DFT results

PET-OMAD-S (machine-learned potential) run on S3 W1 (P6/mmm) finished: volume per atom = 27.0 Å3/atom
AM05 run on Ta2Si3Ge (Amm2) finished: volume per atom = 14.7 Å3/atom
PET-OMAD-S+D3(BJ) (machine-learned potential) run on Ga1 In3 S1 Se3 (P3m1), +2.4% biaxial strain in the (0001) plane finished: volume per atom = 26.4 Å3/atom
GGA-PBE run on Mo10Ge3Si3 (Fmm2) finished: volume per atom = 14.8 Å3/atom
DFT-LDA run on Au1 Sn4 (Ccce), -1.2% uniaxial strain along [001] finished: volume per atom = 24.1 Å3/atom; vs experimental value: unstrained Au1 Sn4 (Aea2): volume 24.84 Å³/atom (diffraction)
GGA-PBEsol run on Co5 Ir2 Ni1 (C2/m), -0.8% uniaxial strain along [100] finished: volume per atom = 11.4 Å3/atom
PBE+D3(BJ) run on Fe1 Nb1 S4 (P-6m2), spins alternating (10-10) planes finished: volume per atom = 17.2 Å3/atom
PBE+U run on Ag4 O8 V3 Zn1 (C2/m) finished: volume per atom = 12.9 Å3/atom
GGA-PBE run on Al4 In1 P5 (R3m), -1% uniaxial strain along [0001] finished: volume per atom = 21.8 Å3/atom
r2SCAN meta-GGA run on galena (PbS) (Fm-3m), started as rocksalt finished: volume per atom = 26.4 Å3/atom; vs experimental value: volume 26.15 Å³/atom (diffraction)
SevenNet-l3i5+D3(BJ) (machine-learned potential) run on stannite Cu2CdSnS4 finished: volume per atom = 20.9 Å3/atom
GGA-PBE run on Al4 Mg1 O8 Zn1 (Cm) finished: volume per atom = 10.0 Å3/atom
GGA-PBEsol run on Ge2 Ni1 Pd2 Ru1 (P-6m2) finished: volume per atom = 13.6 Å3/atom
MACE-MPA-0 (machine-learned potential) run on C1 Cr1 Mo1 N1 (Cm) finished: volume per atom = 9.4 Å3/atom
GGA-PBEsol run on Al1 Ga1 P2 (Pmc21) finished: volume per atom = 20.3 Å3/atom
WC run on Ge1 O4 Sn1 (P2/c), +1% biaxial strain in the (001) plane finished: volume per atom = 10.9 Å3/atom